First-principles data

Compound  Symmetry  Case  measured  Functional  Remark  Average volume per atom [Å^3/atom]
Hg3ZnS2Se2  Cmm2  -  -  DFT-PBEsol  -  25.5
CoPt7  No. 225  (001) plane strained biaxially by -1%  -  HISS  doubtful  14.7
Mn3Fe3Co2Ni2  No. 99  -  -  DFT-PBEsol  doubtful  10.4
Sr2AlNbO6  Fm-3m  +3.6% uniaxial strain along [111]  -  DFT-r2SCAN  -  12.1
RhPdAs  P-62m  -  -  DFT-PBEsol  -  14.6
Co4Rh5Zn  No. 123  -  -  DFT-PBEsol  -  12.3
BeMg3S4  No. 215  -  -  HSEsol  -  20.0
ordered Mg0.25Cd0.25Hg0.5Se  No. 99  -  -  DFT-PBEsol  -  22.4
ordered Ba0.5Ca0.5Cu4P2  No. 12  (100) plane strained biaxially by -0.75%  -  DFT-r2SCAN  -  16.2
ordered Cs0.5Rb1.5CuSn  No. 6  (010) plane strained biaxially by +1%  -  DFT-r2SCAN  -  40.3
Ta2ZnC  R-3m  -  -  TM  -  14.1
Pd2CuSn  P4/mmm  at 4 GPa  -  SevenNet-l3i5 (machine-learned potential)  -  15.4
ordered Mo0.75W0.25O3  No. 8  (001) plane strained biaxially by +1%  -  r2SCAN+rVV10  -  12.4
triiron silicide  No. 225  under uniaxial strain of +2.4% in the [001] direction  unstrained Fe3Si (Fm-3m): volume 11.34 Å³/atom (diffraction)  DFT-HSE06  doubtful  11.7
Rb2Pb3Te5  No. 12  -  -  vdW-DF-cx  -  39.9
InBN2  P3m1  -  -  DFT-r2SCAN  -  10.5
BaSr3O3  No. 44  -  -  SevenNet-l3i5 (machine-learned potential)  -  28.3
Zr2OsCo  R-3m  -  -  SevenNet-0 (machine-learned potential)  not the ground state  17.3
stannite CZGSe  -  (100) plane strained biaxially by -1%  unstrained Cu2ZnGeSe4 (I-42m): volume 21.73 Å³/atom (diffraction)  DFT (LDA)  -  20.8
ordered Mg0.4Hg0.6S0.8Se0.2  No. 119  -  -  PET-OMat-S (machine-learned potential)  -  26.1
PdNiCuIn  No. 47  -  -  DFT-PBEsol  -  13.9
Ag3Mn3VTe8  No. 166  -  -  DFT-r2SCAN  -  25.7
ordered Ta1.5Nb0.5O5  No. 8  (001) plane strained biaxially by +0.8%  -  DFT-HSE06  -  13.9
Ta8GaP3  No. 89  -  -  DFT-PBEsol  -  15.5